Q: What does DFT (PBEsol) give for rhombohedral silver lithium chloride AgLiCl2 (R-3m) (under uniaxial strain of -0.5% in the [0001] direction)?
A: The calculated VBM–CBM gap is 2.43 eV.

Task: estimate the HSE06@PBE result for TaNb2AsO10 (Pm) (at 8 GPa).
Answer: calculated VBM–CBM gap 1.98 eV

Q: What does RPBE give for Ge5Si3 (P3m1)?
A: The calculated VBM–CBM gap is 0.38 eV.

Task: estimate the DFT-LDA result for YScGaN3 (P3m1) (on the lattice of YScInN3).
Answer: calculated VBM–CBM gap 0.83 eV

Q: What does DFT-LDA give for monoclinic GeSiN2O (Cc) (under biaxial strain of -1.5% in the (001) plane)?
A: The calculated VBM–CBM gap is 3.94 eV.

Q: What does DFT-LDA give for trigonal intermetallic Cu3Al (P-3m1) (P = 2 GPa)?
A: The calculated VBM–CBM gap is 0.00 eV.

Q: What does DFT-LDA give for rhombohedral ordered Si0.5Ge0.5 (R-3m)?
A: The calculated VBM–CBM gap is 0.26 eV.
As measured, Si0.5Ge0.5 (alloy, amorphous) has an optical gap of 1.45 eV (film, hydrogenated a-Si,Ge:H, about 50 at.% Ge, glow discharge, Tauc plot).

Task: estimate the r²SCAN+rVV10 result for rhombohedral FePSe3 (R-3) (under biaxial strain of -1.5% in the (0001) plane) (remark: doubtful).
Answer: calculated VBM–CBM gap 0.28 eV
In the lab, unstrained FePSe3 (rhombohedral, R-3) shows an optical gap of 1.3 eV.

Task: estimate the revPBE result for Sr2CoMnO5 (P4/mmm) (+1.2% uniaxial strain along [001]).
Answer: calculated VBM–CBM gap 0.00 eV

Task: estimate the DFT (PBE) result for orthorhombic potassium sodium cobalt fluoride KNaCoF4 (Fmm2).
Answer: calculated VBM–CBM gap 0.00 eV

Q: What does r²SCAN+D4 give for GaTe (R3m)?
A: The calculated VBM–CBM gap is 0.34 eV.
When GaTe (layered, C2/m) is measured, the band gap is 1.8 eV (0 K).

Q: What does DFT (PBEsol) give for orthorhombic ordered Si1.5Ge0.5C (Cmc2_1) (P = 4 GPa)?
A: The calculated VBM–CBM gap is 0.00 eV.

Q: What does DFT-LDA give for orthorhombic intermetallic Pt3Mg3ZnSn (Pmm2) (with the lattice vectors of Pt3Cd3ZnSn)?
A: The calculated VBM–CBM gap is 0.00 eV.

Q: What does DFT (r2SCAN) give for Ag5CuSn2 (Pmm2) (-1.5% uniaxial strain along [100])?
A: The calculated VBM–CBM gap is 0.00 eV.

Task: estimate the vdW-DF-cx result for orthorhombic ordered Zr0.5Ti0.5O2 (Cmmm).
Answer: calculated VBM–CBM gap 2.18 eV
Experiment gives Zr0.5Ti0.5O2 (alloy, Pbcn) a band gap of 3.65 eV (diffuse reflectance at room temperature).

Task: estimate the DFT (PBE) result for cubic intermetallic Fe3Al (Fm-3m) (P = 12 GPa).
Answer: calculated VBM–CBM gap 0.00 eV
Measurements on Fe3Al (Fm-3m) at ambient pressure find a band gap of 0 eV (metallic, no gap).